Calculated properties

GGA-PBEsol run on CsCl-type HfRu finished: volume = 16.4 Å³ per atom; vs expt.: volume 16.77 Å³/atom (diffraction)